First-principles data

Calculations on Ni2HfAs2 in P-3m1 with DFT-PBEsol (remark: without LO-TO splitting) yield a highest optical phonon frequency at Γ of 294 cm^-1. Calculations on Bi2Ag2RbNa3 in Pm with DFT-PBEsol (remark: without LO-TO splitting) yield a highest optical phonon frequency at Γ of 177 cm^-1. With DFT-r2SCAN, we obtain for CdSrAg2Cl6 in R3 (remark: without LO-TO splitting) a highest optical phonon frequency at Γ of 246 cm^-1. Calculations on β-HgS in F-43m (-1% uniaxial strain along [001]) with DFT-PBEsol (remark: without LO-TO splitting) yield a highest optical phonon frequency at Γ of 178 cm^-1. As measured, HgS (F-43m) has a highest zone-centre phonon of 177 cm⁻¹ (film, optical spectra). With PET-MAD-S 1.6 (machine-learned potential), we obtain for TlIrZrMg in F-43m (remark: without LO-TO splitting) a highest optical phonon frequency at Γ of 259 cm^-1. Calculations on AlZr2Y in P4/mmm with HSE12 (remark: without LO-TO splitting) yield a highest optical phonon frequency at Γ of 230 cm^-1. With MACE-MPA-0 (machine-learned potential), we obtain for MgCa2Se3 in Immm (remark: without LO-TO splitting) a highest optical phonon frequency at Γ of 198 cm^-1. With DFT-r2SCAN, we obtain for Cu2GaAlS3Se in P1 (remark: without LO-TO splitting) a highest optical phonon frequency at Γ of 432 cm^-1. With DFT-PBEsol, we obtain for Hg5S4Te in I-4m2 (using the Cd5S4Te cell parameters) (remark: without LO-TO splitting) a highest optical phonon frequency at Γ of 267 cm^-1. With DFT-HSE06, we obtain for La3TeS2 in P-3m1 (remark: without LO-TO splitting) a highest optical phonon frequency at Γ of 262 cm^-1. With DFT-r2SCAN, we obtain for CaPdF6 in Fm-3m (+2% biaxial strain in the (111) plane) (remark: without LO-TO splitting) a highest optical phonon frequency at Γ of 627 cm^-1. With MACE-MPA-0 (machine-learned potential), we obtain for ZnTi2N MAX phase (uniaxial strain ε = +1.2% along [1-100]) (remark: without LO-TO splitting) a highest optical phonon frequency at Γ of 487 cm^-1. Calculations on TiZr2S3H3I3 in Cm (using the Zr2TiS3H3Br3 cell parameters) with r2SCAN+D3(BJ) (remark: without LO-TO splitting) yield a highest optical phonon frequency at Γ of 1306 cm^-1. With PET-OMAD-S (machine-learned potential), we obtain for La4Mg3Ga in R-3m (remark: without LO-TO splitting) a highest optical phonon frequency at Γ of 200 cm^-1. Calculations on NbO in P4/nmm with DFT-PBEsol (remark: without LO-TO splitting) yield a highest optical phonon frequency at Γ of 506 cm^-1. With DFT-PBEsol, we obtain for Cd3STe2 in P6_3mc (remark: without LO-TO splitting) a highest optical phonon frequency at Γ of 278 cm^-1.